Benchmark for CsTbCdTe3 (Cmcm)

### Volume
| source | value | notes |
|---|---|---|
| HSE06+D3 | 34.91 Å³/atom | calculated |
| DFT (r2SCAN) | 38.46 Å³/atom | calculated |
| DFT (PBE) | 39.35 Å³/atom | calculated |
| r²SCAN+rVV10 | 36.97 Å³/atom | calculated |
| lab | 37.03 Å³/atom | 293 K, diffraction |

### Density
| source | value | notes |
|---|---|---|
| DFT (PBE) | 5.54 g/cm³ | calculated |
| HSE06+D3 | 6.24 g/cm³ | calculated |
| r²SCAN+rVV10 | 5.89 g/cm³ | calculated |
| DFT (r2SCAN) | 5.66 g/cm³ | calculated |
| lab | 5.883 g/cm³ | orthorhombic, X-ray density |